[LDA] rutile TiO2: cell volume per atom = 10.1 Å³/atom [measured: volume 10.41 Å³/atom (diffraction)]
[r2SCAN] CuPdSn8 (space group C222): density of states N(E) averaged over approximately EF ± 0.2 eV = 0.374 states/eV per atom
[rVV10] As4O2Se3S (space group P1) (remark: doubtful): directionally averaged hole effective mass (harmonic mean) = 0.318 m_e
[HSE06] Ca3Al2GaSi2TaO14 (space group C2): formation enthalpy = -3.02 eV per atom
[r2SCAN] Ag3Si (space group Pmm2): formation enthalpy = 0.23 eV per atom
[HSEsol+SOC] ZrRh2Zn (space group Fm-3m), in the unit cell of TiRh2Zn: calculated band gap Eg = 0.00 eV
[PBEsol] Sc2ZnGeN4 (space group I-4), +2.4% (110) biaxial strain: softest optical mode frequency at q = 0 (negative if unstable) = 165.1 cm⁻¹, average ε∞ = 6.723, orientationally averaged refractive index in the long-wavelength limit = 2.593
[HSE06] Fr5CuO2Te (space group P4/mmm), -1% (110) biaxial strain: softest optical mode frequency at q = 0 (negative if unstable) = 24.90 cm⁻¹